Crystal & Symmetry & Case & Method & Remark & Result & observed \\
\hline
Ge₂SbGaTe₅ & P3m1, no. 156 & -1.2% biaxial strain parallel to (0001) & rev-vdW-DF2 & - & mean atomic volume 28 Å³ per atom & - \\
NiAg & R3̄m, no. 166 & - & vdW-DF2 & - & incompressibility 97 GPa & - \\
zinc-blende BP & F-43m & - & PBE & - & isotropic Poisson ratio (VRH) 0.124; hardness (Vickers, empirical estimate) 24.49 GPa; polycrystalline longitudinal sound velocity 11.31 km s⁻¹; transverse acoustic velocity v_T in polycrystalline form 7.410 km s⁻¹; Debye temperature (elastic) 1063 K & Poisson's ratio = 0.19, microindentation hardness = 37 GPa (sphalerite, low-temperature form), Debye temperature = 985 K \\
RbCdF₃ & Pm3̄m, no. 221 & - & PBE & - & calculated electronic band gap 3.3 eV & - \\
2H-CuGaO2 & P63/mmc & -1.5% biaxial strain in the (0001) plane, other dimensions held & PBE & - & E_strained − E_unstrained 5.372 meV/atom; average in-plane stress (tensile positive) -4.813 GPa & - \\
ZrSn₃S₈ & - & 2D form & PBE & - & orientationally averaged effective hole mass (harmonic average) 0.378 m_e & - \\
K₂TiO₃ & Immm, no. 71 & - & MACE-MPA-0 (machine-learned potential) & - & incompressibility 74 GPa & - \\
SiSn & Pm-3m & - & LDA & - & density of states within about 0.2 eV of the Fermi energy 0.514 states/eV per atom; Fermi velocity averaged over the Fermi surface 14.74 10⁵ m/s; energy per atom referenced to the I4̄m2 structure 105.8 meV/atom & - \\
Ru₃Ir₂Co & P3̄m1, no. 164 & -0.75% uniaxial strain parallel to [0001] & PBEsol & - & mean atomic volume 13 Å³ per atom & - \\
InBP₂ & R3m, no. 160 & +2% biaxial strain parallel to (0001) & r2SCAN & - & calculated electronic band gap 0.2 eV & - \\
PdCrO₂ & C2/m, no. 12 & - & revPBE & - & density of states within about 0.4 eV of the Fermi energy 0.262 states/eV per atom; highest spin moment of any atom 2.561 Bohr magnetons & PdCrO2 (R-3m): ordered moment = 2.2 μB (for Cr, at 2 K, by neutron diffraction, on a single crystal) \\
phenacite-type Ge₃N₄ & - & -0.5% biaxial strain parallel to (0001) & PBEsol & - & a-axis length 8.016 angstrom; c-axis lattice parameter 3.092 angstrom; volumetric mass density 5.287 g/cc; mean nearest-neighbour distance 1.832 angstrom; shortest Ge–X distance (X in the first shell) 1.829 angstrom; longest Ge bond length in the first coordination shell 1.844 angstrom & unstrained Ge3N4 (hexagonal): density = 5.25 g/cm³ (powder, 298 K); unstrained Ge3N4 (β, P63/m): a = 8.028, c = 3.077 Å \\
HfTi₃O₈ & Cmmm, no. 65 & -1% biaxial strain parallel to (001) & GFN1-xTB (tight binding) & - & mean atomic volume 10 Å³ per atom & - \\
Ga₂AlAs₃ & Cm, no. 8 & -0.5% uniaxial strain parallel to [100] & PBE & - & mean atomic volume 24 Å³ per atom & - \\
TiSnPt₂S₈ & C2/m, no. 12 & +1.2% biaxial strain parallel to (001) & MACE-MPA-0 (machine-learned potential) & - & E_strained − E_unstrained 1.494 meV/atom; average in-plane stress (tensile positive) 0.909 GPa & - \\
PbSi₆C₇ & R3m, no. 160 & - & PBEsol & - & a-axis length 3.163 angstrom; c-axis lattice parameter 54.86 angstrom; volumetric mass density 4.819 g/cc; mean nearest-neighbour distance 1.899 angstrom; shortest Si–X distance (X in the first shell) 1.831 angstrom; longest Si bond length in the first coordination shell 1.928 angstrom & - \\
Sc7AlN8 & R-3m & - & PET-OMat-S (machine-learned potential) & without LO-TO splitting & top zone-centre optical mode 659 cm-1 & - \\
InAlSb2 & P-4m2 & +1% biaxial strain in the (110) plane & revTPSS & - & orientationally averaged effective hole mass (harmonic average) 0.093 m_e; E_strained − E_unstrained 1.184 meV/atom; average in-plane stress (tensile positive) 0.655 GPa & - \\
RuB₄ & Pnnm, no. 58 & - & r2SCAN & - & calculated electronic band gap 0.0 eV & - \\
Ti₃Co₃SiGe₂ & P6̄2c, no. 190 & - & PBE & - & magnetic moment per atom 0.1 Bohr magnetons per atom & - \\
SrCoNi₄As₃ & Cmcm, no. 63 & - & PBE & - & magnetic moment per atom 0.0 Bohr magnetons per atom & - \\
8H-ZnS & P6₃mc, no. 186 & under 4 GPa & LDA & - & orientationally averaged effective hole mass (harmonic average) 0.405 m_e & ZnS (phase not stated) at ambient pressure: hole mass = 0.58 m_e (300 K, zincblende and wurtzite not distinguished) \\
TiSiC₂ & P3m1, no. 156 & - & PBE & without LO-TO splitting & top zone-centre optical mode 714 cm-1 & - \\
LaCu₄Al₈ & I4/mmm, no. 139 & - & rev-vdW-DF2 & - & mean atomic volume 16 Å³ per atom & - \\
KMgNiO₆I & P312, no. 149 & +3.6% biaxial (0001) strain at constant perpendicular cell length & mBJ & - & m_e* 1.26 m_e & - \\
Li₄Cl₃Br & Cmmm, no. 65 & -3% uniaxial strain parallel to [100] & revPBE & without LO-TO splitting & top zone-centre optical mode 384 cm-1 & - \\
RuFe & Pm3̄m, no. 221 & - & LDA & - & elastic tensor component C12 257.4 GPa; elastic tensor component C44 181.6 GPa; highest spin moment of any atom 2.159 Bohr magnetons; isotropic Poisson ratio (VRH) 0.351; polycrystalline longitudinal sound velocity 6.088 km s⁻¹; transverse acoustic velocity v_T in polycrystalline form 2.916 km s⁻¹ & - \\
rock-salt InN & Fm3̄m, no. 225 & -1.5% biaxial strain parallel to (001) & PBEsol & - & mean atomic volume 12 Å³ per atom & unstrained InN (P63mc): volume = 15.39 Å³/atom (diffraction) \\
HfTiN2 & P4/mmm & -0.8% uniaxial strain along [110] & PBEsol & - & calculated electronic band gap 0.0 eV & - \\
germanane (GeH) & P3̄m1, no. 164 & - & r2SCAN+rVV10 & doubtful: two programs disagree under rev-vdW-DF2 & mean atomic volume 17 Å³ per atom & - \\
LaScO₃ & P3m1, no. 156 & - & PBEsol & - & orientationally averaged effective hole mass (harmonic average) 1.969 m_e & - \\
KCu2TaSe4 & Ama2 & -2% biaxial strain in the (010) plane & PBEsol & - & mean atomic volume 24 Å³ per atom & unstrained KCu2TaSe4 (Ama2): volume = 25.52 Å³/atom (diffraction) \\